Within PBE, tetragonal K2NaScF6 (P4/mmm) (-0.8% biaxial strain parallel to (110)) (remark: doubtful) is found to have an electron effective mass of 4.20 m_e.
monoclinic Rb2SrPbBr6 (P21/c) (under uniaxial strain of -3.6% in the [100] direction, other dimensions fixed) was studied in PBE, where its mean distance to the nearest neighbour equals 3.104 Å, its shortest distance from Rb to its first shell of neighbours equals 3.405 Å and its longest distance from Rb to its first shell of neighbours equals 4.102 Å.
NaLi3H4 (Pmmm) was studied in LDA, where its hole mass (harmonic mean over directions) equals 0.615 m_e.
monoclinic CrVS4 (P2/m) was studied in PBE+D3(BJ), where its lattice constant a equals 5.446 Å, its lattice constant b equals 3.147 Å, its lattice constant c equals 5.626 Å, its density equals 3.981 g/cm³, its mean distance to the nearest neighbour equals 2.319 Å and its β of the conventional cell equals 90.08 °.
Within SCAN, rhombohedral InGaAl2Se6 (R3) is found to have an electron effective mass of 0.08 m_e.
monoclinic Zr3GeO8 (P2/m) was studied in PBE (remark: without LO-TO splitting), where its highest zone-center phonon equals 750 cm-1.
Within PBE, monoclinic Y2HgZrO6 (P21/c) is found to have a mean distance from the Hg site to its 4 nearest neighbours of 2.389 Å.
CdI2-type MgCl2 was studied in rVV10, where its electron effective mass equals 0.36 m_e.
Within PBEsol, cubic Na3Hg (Fm-3m) (external pressure of 3 GPa) is found to have a density of states within about 0.2 eV of the Fermi level of 0.394 states/eV per atom and a mean Fermi velocity of 8.257 10⁵ m/s.
orthorhombic Ru3Sb (Pmmn) was studied in PBEsol, where its formation energy equals 0.16 eV/atom.
K2TaNbO6 (Amm2) was studied in r2SCAN, where its volume equals 12.9 Å³/atom.
tetragonal CaSrNb2O6 (P4/mmm) was studied in r2SCAN, where its density equals 5.241 g/cm³, its mean distance to the nearest neighbour equals 2.168 Å, its lattice constant a equals 4.018 Å, its lattice constant c equals 8.035 Å and its mean distance from the Ca site to its 12 nearest neighbours equals 2.825 Å.
Within r2SCAN, Cu4Sn4AsP3 (P-43m) is found to have a density of states within about 0.4 eV of the Fermi level of 0.272 states/eV per atom.
Within GW (G0W0 from PBE), rock salt BeO is found to have a calculated smallest direct gap of 11.20 eV. As measured, BeO (wurtzite, P63mc) has a band gap of 10.63 eV (77 K, direct).
orthorhombic BaAg2TiSe4 (I222) was studied in PET-MAD-S 1.6 (machine-learned potential), where its bulk modulus equals 36 GPa.
AgSi3 (P-6m2) was studied in PBE, where its density equals 5.071 g/cm³, its mean distance to the nearest neighbour equals 2.761 Å, its lattice constant a equals 2.761 Å, its lattice constant c equals 9.527 Å and its mean distance from the Ag site to its 12 nearest neighbours equals 2.858 Å.
trigonal NaLiNb2O4 (P-3m1) was studied in HSE06, where its calculated band gap equals 2.34 eV.
rhombohedral NaCd4As3 (R-3m) was studied in rVV10, where its calculated band gap equals 0.00 eV.
Within PBEsol, hexagonal Ce (P63/mmc) is found to have a lattice constant c of 5.662 Å.
Cd5HgS3Se3 (Cm) (+2% biaxial strain in the (001) plane) was studied in HSE06@PBE, where its calculated smallest direct gap equals 1.310 eV.
AlAsO4 (P3221) was studied in PBE, where its volume equals 14.6 Å³/atom. Experiment gives AlAsO4 (P3221) a volume of 13.63 Å³/atom (293 K, diffraction).
Within PBE, trigonal CoMnNi (P3m1) (using the CoPtNi cell parameters) is found to have a density of states within about 0.2 eV of the Fermi level of 1.421 states/eV per atom, a mean Fermi velocity of 1.885 10⁵ m/s, a spin polarisation near the Fermi level of -57.73 % and a largest spin moment on one atom of 2.968 μB.
Within rVV10, trigonal PtCu2Al6 (P-3m1) is found to have a density of states within about 0.2 eV of the Fermi level of 0.302 states/eV per atom.
zinc blende InP was studied in GFN1-xTB (tight binding), where its shear modulus (Hill average) equals 26.07 GPa, its Young's modulus (Hill average) equals 69.33 GPa and its energy relative to the wurtzite structure equals -12.57 meV/atom. When InP (F-43m) is measured, the shear modulus is 34 GPa and the Young's modulus is 89 GPa.
tetragonal PbSnO2Se (I4mm) was studied in optB88-vdW, where its density of states within about 0.2 eV of the Fermi level equals 0.415 states/eV per atom.
rhombohedral MoNb6N7 (R-3m) was studied in PBE, where its density of states within about 0.4 eV of the Fermi level equals 0.515 states/eV per atom.
α-CsSnBr3 (under uniaxial strain of +2% in the [110] direction, other dimensions fixed) was studied in HSE06@PBE, where its calculated smallest direct gap equals 1.293 eV.
rhombohedral FeAg (R-3m) (+1.6% biaxial strain parallel to (10-10)) was studied in MACE-MPA-0 (machine-learned potential), where its energy relative to the unstrained cell equals 3.775 meV/atom and its mean in-plane stress, positive in tension equals 2.416 GPa.
orthorhombic TaVO5 (Cmcm) (external pressure of 4 GPa) was studied in PET-OMAD-S (machine-learned potential), where its volume equals 14.9 Å³/atom. In the lab, TaVO5 (Pnma) at ambient pressure shows a volume of 16.19 Å³/atom (diffraction).
orthorhombic W5Co (Cmmm) (external pressure of 2.5 GPa) was studied in LDA, where its magnetic moment equals 0.22 μB/atom.
antifluorite Mg2Ge was studied in r2SCAN, where its density equals 3.139 g/cm³, its mean distance to the nearest neighbour equals 2.751 Å, its lattice constant a equals 6.354 Å and its mean distance from the Ge site to its 8 nearest neighbours equals 2.751 Å. Measurements on Mg2Ge (Fm-3m) find a density of 3.09 g/cm³ (cubic) and a = 6.39 Å.
orthorhombic W5Mo2 (Fmmm) (+1.5% biaxial strain parallel to (001)) was studied in PET-OMat-S (machine-learned potential), where its volume equals 16.3 Å³/atom.